DFT results

SrSiO3 (strontium metasilicate) (Pm-3m, #221), cerium substituting for strontium, 1 in 8 / DFT-HSE06 / calculated gap between filled and empty levels: 0.000 eV
akimotoite (magnesium metasilicate) (R-3, #148), indium substituting for silicon, 1 in 8 / PBE0 / calculated widest gap near the Fermi level: 6.388 eV / calculated gap between filled and empty levels: 0.000 eV / net spin moment of the cell: 1 μB / largest spin moment on one atom: 0.101 μB [measured: undoped MgSiO3 (enstatite, Pbca): band gap = 8.8 eV (300 K, normal-incidence specular reflectance)]
MnPt5P (P4/mmm, #123) / WC / density of states within about 0.4 eV of the Fermi level: 0.445 states/eV per atom / spin polarisation near the Fermi level: 31.61 % / largest spin moment on one atom: 4.077 μB [measured: ordered moment = 3.051 μB (for Mn, 9 K, powder neutron diffraction)]
Mg3VRh4 (P4/mmm, #123), neutral magnesium vacancy (8-fold site), 32-atom cell / DFT-r2SCAN / mean outward shift of the defect site's first shell of neighbours: -0.118 Å / largest shift of a host atom: 0.118 Å
NbRu2Fe (Fm-3m), neutral Nb-on-Ru antisite, 32-atom cell, from the pure elements / SCAN+rVV10 (remark: doubtful: it includes the strain energy of another functional's geometry) / defect formation energy: 0.93 eV
NiAgCuAl4 (Pm) / SevenNet-0 (machine-learned potential) / volume: 14.8 Å³ per atom
Hf2ZrS4Se2, 2D sheet / r²SCAN+D3(BJ)-ATM / electron affinity: 5.06 eV
Zr4I4BrCl3 (P1, #1) / r²SCAN+D3(BJ)-ATM / volume: 29.1 Å³ per atom
TaNb2Ge2 (P4/mbm, #127), (100)-oriented surface, 10.2 Å film / HSEsol (remark: doubtful: it includes the strain energy of another functional's geometry) / surface energy: 2.50 J/m²
LaYRh4Si4 (P4/mmm), neutral Y vacancy, 40-atom cell, from the pure elements / PET-OMat-S (machine-learned potential) / defect formation energy: 4.04 eV
Ag2AuNTe4 (P-42_1m, #113) / DFT-HSE06 / energy of formation: 0.36 eV per atom
Ba2Mg4In3Ga (C222), Ag substituting for In (5-fold site), 1 in 9 / DFT-r2SCAN / substitution energy: 0.48 eV
CsCo2Se2 (I4/mmm, #139), zinc substituting for cobalt, 10% Zn / PBEsol+DMFT / largest lasting moment of a d shell in the paramagnet: 1.802 μB / largest instantaneous moment of a d shell: 2.001 μB
TaNiGa (I4mm, #107), (110)-oriented surface, 12.1 Å film / DFT-PBEsol / work function: 4.41 eV
CoIn2 (I4/mcm), (101) surface, 8.4 Å film / DFT-PBEsol / calculated band gap: 0.00 eV
Sr2TeBr2 (R-3m, #166), neutral tellurium antisite on the bromine site, 35-atom cell, from the pure elements / HSE06+D3(BJ) (remark: doubtful: it includes the strain energy of another functional's geometry) / defect formation energy: 3.20 eV
Sn4GeTe5 (I4, #79), (100)-oriented surface, 9.8 Å film / DFT-HSE06 / mean distance to the nearest neighbour: 2.880 Å / distance between the film's outermost nuclei: 8.966 Å / shortest distance between two atoms: 2.689 Å
Li2MnSiO4 (lithium manganese silicate) (Pmn2_1, #31), neutral oxygen vacancy (site 1 of 3), 32-atom cell / AM05+U / net spin moment of the cell: 20 μB / largest spin moment on one atom: 4.623 μB
BaAg3Sb2 (P-1, #2), neutral silver vacancy (next to 7 Ag and 3 Sb), 24-atom cell, from the pure elements / DFT-r2SCAN / defect formation energy: 0.20 eV
La4Cu2O (I4/mmm, #139), (100)-oriented surface, 12.3 Å film / r²SCAN+rVV10 / density of states within about 0.2 eV of the Fermi level: 0.900 states/eV per atom
RuRh4 (C2/m, #12), neutral rhodium vacancy, 30-atom cell, Rh-rich / N12 (remark: doubtful: it includes the strain energy of another functional's geometry) / defect formation energy: 2.38 eV
WMn2 (Fd-3m, #227), neutral tungsten antisite on the manganese site, 24-atom cell, W-rich / SevenNet-0 (machine-learned potential) / defect formation energy: 0.50 eV
quadruple perovskite SrFe4Cu3O12, neutral iron vacancy, 40-atom cell, from the pure elements / DFT-r2SCAN / defect formation energy: 5.49 eV
Sr5CaNi3Si9 (Amm2, #38) / SevenNet-l3i5 (machine-learned potential) / energy of formation: -0.48 eV per atom